{"compound": "AlCd2Pd", "space_group": "Pm, monoclinic", "method": "MACE-MPA-0 (machine-learned potential)", "remark": "without LO-TO splitting", "highest zone-center phonon frequency [cm-1]": 272}
{"compound": "GaAl3As4", "space_group": "Cm", "system": "+1.5% shear strain between [001] and [010]", "method": "LDA", "remark": "without LO-TO splitting", "highest zone-center phonon frequency [cm-1]": 380}
{"compound": "Be3ZnO4", "space_group": "Amm2", "system": "+0.75% uniaxial strain along [010]", "method": "PBE", "remark": "without LO-TO splitting", "highest zone-center phonon frequency [cm-1]": 881}
{"compound": "VHf2Y", "space_group": "Pmm2, orthorhombic", "method": "PET-OMat-S (machine-learned potential)", "remark": "without LO-TO splitting", "highest zone-center phonon frequency [cm-1]": 160}
{"compound": "ordered ScIn0.5Ga0.5O3", "space_group": "P-6m2, hexagonal", "method": "SevenNet-0+D3(BJ) (machine-learned potential)", "remark": "without LO-TO splitting", "highest zone-center phonon frequency [cm-1]": 696}
{"compound": "BiPbGeTaO6", "space_group": "F-43m, cubic", "method": "PET-OMat-S (machine-learned potential)", "remark": "without LO-TO splitting", "highest zone-center phonon frequency [cm-1]": 799}
{"compound": "hexagonal ZnS", "experimental value": "ZnS (F-43m): highest zone-centre phonon = 277.5 cm⁻¹ (16 K, Raman scattering)", "method": "r²SCAN", "remark": "without LO-TO splitting", "highest zone-center phonon frequency [cm-1]": 340}
{"compound": "wurtzite SiGe", "space_group": "P63mc", "system": "+2.4% uniaxial strain along [11-20]", "experimental value": "Si0.5Ge0.5 (diamond-type random alloy, Fd-3m): highest zone-centre phonon = 490 cm⁻¹ (film, 300 K, Raman scattering)", "method": "BLYP", "remark": "without LO-TO splitting", "highest zone-center phonon frequency [cm-1]": 378}
{"compound": "rock-salt HfN", "space_group": "Fm-3m, cubic", "system": "[001] axis strained uniaxially by -2%", "method": "RPBE", "remark": "without LO-TO splitting", "highest zone-center phonon frequency [cm-1]": 539}
{"compound": "WTaC2", "space_group": "P4/mmm, tetragonal", "system": "(001) plane strained biaxially by -1.2%", "method": "SevenNet-l3i5 (machine-learned potential)", "remark": "without LO-TO splitting", "highest zone-center phonon frequency [cm-1]": 490}
{"compound": "ZnSn2CuO4", "space_group": "P4mm", "method": "SevenNet-l3i5 (machine-learned potential)", "remark": "without LO-TO splitting", "highest zone-center phonon frequency [cm-1]": 473}
{"compound": "zinc-blende InP", "space_group": "F-43m", "system": "+0.5% biaxial strain in the (001) plane", "experimental value": "unstrained InP (zinc blende, F-43m): highest zone-centre phonon = 305 cm⁻¹ (single crystal, 300 K, Raman scattering)", "method": "PET-OMAD-S+D3(BJ) (machine-learned potential)", "remark": "without LO-TO splitting", "highest zone-center phonon frequency [cm-1]": 306}
{"compound": "VNa3O4", "space_group": "I-42m, tetragonal", "system": "+2.4% biaxial strain in (001), no Poisson relaxation", "method": "PBEsol", "remark": "without LO-TO splitting", "highest zone-center phonon frequency [cm-1]": 808}
{"compound": "CdHgZnS3", "space_group": "P3m1", "system": "+2% biaxial strain in the (0001) plane", "method": "PBE", "remark": "without LO-TO splitting", "highest zone-center phonon frequency [cm-1]": 300}
{"compound": "Cr3TaSi4", "space_group": "R3, rhombohedral", "method": "MACE-MPA-0 (machine-learned potential)", "remark": "without LO-TO splitting", "highest zone-center phonon frequency [cm-1]": 412}
{"compound": "berndtite (SnS2)", "space_group": "P-3m1, trigonal", "system": "[1-100] axis strained uniaxially by -1%", "experimental value": "unstrained SnS2 (P-3m1): highest zone-centre phonon = 339 cm⁻¹ (single crystal, room-temperature far-infrared reflectivity)", "method": "PBE+D3(BJ)", "remark": "without LO-TO splitting", "highest zone-center phonon frequency [cm-1]": 338}
{"compound": "rock-salt AgI", "experimental value": "AgI (P63mc): highest zone-centre phonon = 112 cm⁻¹ (nanostructure, Raman scattering)", "method": "PET-OMat-S (machine-learned potential)", "remark": "without LO-TO splitting", "highest zone-center phonon frequency [cm-1]": 52}
{"compound": "HfSiC2", "space_group": "R3m, rhombohedral", "system": "(0001) plane strained biaxially by +2.25%", "method": "PBE", "remark": "without LO-TO splitting", "highest zone-center phonon frequency [cm-1]": 752}
{"compound": "Li2NaBi", "space_group": "Fm-3m", "method": "LDA", "remark": "without LO-TO splitting", "highest zone-center phonon frequency [cm-1]": 292}
{"compound": "ordered InP0.5As0.5", "space_group": "P-4m2, tetragonal", "system": "(001) plane strained biaxially by -1.5%", "method": "PBE", "remark": "without LO-TO splitting", "highest zone-center phonon frequency [cm-1]": 286}
{"compound": "PbZrO3", "space_group": "Amm2", "system": "at 3 GPa", "method": "PBEsol", "remark": "without LO-TO splitting", "highest zone-center phonon frequency [cm-1]": 578}
{"compound": "ordered Ba0.5Sr0.5TiO3", "space_group": "Cm, monoclinic", "system": "(001) plane strained biaxially by -2%", "method": "rigid-ion Morse (force field)", "remark": "doubtful; without LO-TO splitting", "highest zone-center phonon frequency [cm-1]": 703}
{"compound": "AgNaO", "space_group": "F-43m, cubic", "method": "PBE", "remark": "without LO-TO splitting", "highest zone-center phonon frequency [cm-1]": 223}
{"compound": "Li2Ca", "space_group": "I4/mmm, tetragonal", "method": "AM05", "remark": "without LO-TO splitting", "highest zone-center phonon frequency [cm-1]": 307}
{"compound": "D022 Al3Ti", "method": "EAM (force field)", "remark": "doubtful: it relaxed to a cell whose proportions differ from the given one's by over 8%; without LO-TO splitting", "highest zone-center phonon frequency [cm-1]": 286}
{"compound": "SnSi2", "space_group": "I-4m2", "system": "-0.8% biaxial strain in the (110) plane", "method": "LDA", "remark": "without LO-TO splitting", "highest zone-center phonon frequency [cm-1]": 450}
{"compound": "ordered Zr0.5Hf0.5N", "space_group": "P4/mmm, tetragonal", "method": "PBEsol", "remark": "without LO-TO splitting", "highest zone-center phonon frequency [cm-1]": 522}
{"compound": "Ga3AlSbAs3", "space_group": "Pm", "method": "SevenNet-0 (machine-learned potential)", "remark": "without LO-TO splitting", "highest zone-center phonon frequency [cm-1]": 307}
{"compound": "HfSiO4", "space_group": "Cmmm, orthorhombic", "system": "[001] axis strained uniaxially by -1.5%", "experimental value": "unstrained HfSiO4 (I41/amd): highest zone-centre phonon = 1018 cm⁻¹ (Raman spectroscopy)", "method": "PBE", "remark": "without LO-TO splitting", "highest zone-center phonon frequency [cm-1]": 835}
{"compound": "GaGe", "space_group": "F-43m", "method": "PET-OMAD-S (machine-learned potential)", "remark": "without LO-TO splitting", "highest zone-center phonon frequency [cm-1]": 172}
{"compound": "Ti2AuYO6", "space_group": "Pmn21, orthorhombic", "method": "SevenNet-0 (machine-learned potential)", "remark": "without LO-TO splitting", "highest zone-center phonon frequency [cm-1]": 659}
{"compound": "ilmenite CdTiO3", "space_group": "R-3", "system": "-1% biaxial strain in the (0001) plane", "experimental value": "unstrained CdTiO3 (R-3): highest zone-centre phonon = 694 cm⁻¹ (powder, Raman spectroscopy)", "method": "PBEsol", "remark": "without LO-TO splitting", "highest zone-center phonon frequency [cm-1]": 686}